DFT results

Q: What does GGA-PBEsol give for AgPt2Pd2Ba in Imm2, No. 44?
A: The K0 is 125 GPa.

Task: estimate the MS-PBEl result for AlAuS2 in R-3m, No. 166.
Answer: theoretical smallest direct gap 2.284 eV

Q: What does mBJ give for Mg2Zn3O5 in R3m?
A: The average electron effective mass is 0.39 m_0.

Task: estimate the r²SCAN result for AuCaF5 in P-1, No. 2 (ε_biax = -1% in the (001) plane).
Answer: V/N 16.7 Å³ per atom

Task: estimate the r²SCAN result for CoInSi in P21/m.
Answer: D(E) averaged from about 0.2 eV below to about 0.2 eV above EF 0.515 states/eV per atom, Voigt–Reuss–Hill shear modulus 60.79 GPa, Hill Young's modulus EH 157.6 GPa, Poisson's ratio (Hill) 0.296, longitudinal sound velocity vl (polycrystalline) 5.375 km s⁻¹ and transverse wave speed cT in a polycrystalline solid 2.891 km s⁻¹

Task: estimate the GGA-PBEsol result for ordered In0.5Al0.5P in P-4m2, No. 115.
Answer: V/N 22.8 Å³ per atom

Q: What does DFT-LDA give for Ti2Hf2O in P-3m1, No. 164?
A: The E_f is -1.09 eV atom⁻¹.

Q: What does GGA-PBEsol give for BaP in Immm, No. 71?
A: The V/N is 33.7 Å³ per atom.

As measured, InPt3 (Pm-3m) has a volume of 15.86 Å³/atom (diffraction).
Q: What does HSE give for InPt3 in Cmmm, No. 65?
A: The V/N is 16.2 Å³ per atom.

Task: estimate the GGA-PBEsol result for Au2WNb2 in I4/mmm, No. 139.
Answer: E_f -0.14 eV atom⁻¹

Task: estimate the mBEEF result for CdMgCs2Br6 in Fm-3m, No. 225.
Answer: E_f -1.69 eV atom⁻¹

Q: What does PET-OMAD-S (machine-learned potential) give for RbBe2F5 in C2 (+4.5% shear strain between [001] and [010])?
A: The strain energy is 1.177 meV/atom and the tangential stress is 0.580 GPa.